Calculated properties

Compound; Space group; Case; Theory; Remark; Result
intermetallic Gd2MgNi2; P4/mbm; -; r2SCAN; -; unsigned degree of spin polarisation at EF 23 %
germanium in silicon (001) strained by −3% and exposed to antimony at Δμ = −0.06 eV; -; -; VASP (PBE); -; "surface free energy 0.397 J m⁻²; clearing chemical potential -0.811 eV; distance to the nearest boundary in the phase diagram 0.75 eV; energy change on segregation -0.104 eV"
Ca2P2F13Cl; P-1; -; PBEsol ΔSCF, scaled to measurement; -; "energy of the first 4f→5d absorption band of Ce³⁺ 4.40 eV; 5d-to-4f radiative transition energy of trivalent cerium 4.23 eV"
CuI, doped with 10^18.5 cm⁻³ Se, grown at 350 °C with anion share 0.75; -; -; VASP (PBEsol with hybrid band edges); -; "log10 of the free hole concentration p in cm⁻³ 19.12; log10 of the solubility limit in cm⁻³ 17.59; supersaturation (μ − μ_sat) 0.0573 eV"
NbIO6; P2_1/c; -; HSE06; -; calculated smallest direct band-gap energy Eg,dir 3.14 eV
ThGeSe; P2_1/m; -; r²SCAN+rVV10; -; average volume per atom 24 A^3/atom
calcium titanium oxide Ca2TiO4; P2_1/c; -; r2SCAN; -; average volume per atom 12 A^3/atom
WOS2; C2221; -; r²SCAN+D4; -; "ρ 4.84 g/cm³; energy above the convex hull of competing phases 317 meV per atom"
PdSnF8; C2/m; (100) surface; HSE06, with the vacuum from r²SCAN+rVV10; -; "IP_HSE06 11.11 eV; HSE06 electron affinity 8.43 eV"
intermetallic Ti2MoPb2; P4/mmm; -; r2SCAN; -; average volume per atom 21 A^3/atom
technetium arsenide Tc3As7; Im-3m; -; r2SCAN; -; calculated Eg 0.0 eV
calcium titanium tin oxide Ca2TiSnO6; P2_1/c; -; r2SCAN; -; "ρ 4.84 g/cm³; energy above the convex hull of competing phases 9 meV per atom; cohesive energy Ec 5.88 eV/atom"
cesium ruthenium arsenide CsRu2As2; I4/mmm; -; r²SCAN+rVV10; -; "ρ 6.78 g/cm³; cohesive energy Ec 4.54 eV/atom; N(EF) 0.534 per eV per atom"
palladium arsenide Pd5As; C2/m; (001) face; RPBE; -; "RPBE adsorption energy of H -0.31 eV; CO adsorption energy using the revised PBE functional of Hammer, Hansen and Nørskov -1.39 eV; ΔE_H* − ΔE_CO* from RPBE 1.08 eV"
isolated Tl atom in bulk Cu subjected to +0.4 GPa at 240 °C; -; -; PBEsol energies in the five-frequency model; positive pressure is hydrostatic tension; activation energy for solute diffusion 1.75 eV
LiAlO2; P-3m1; -; HSE06; -; calculated Eg 8.2 eV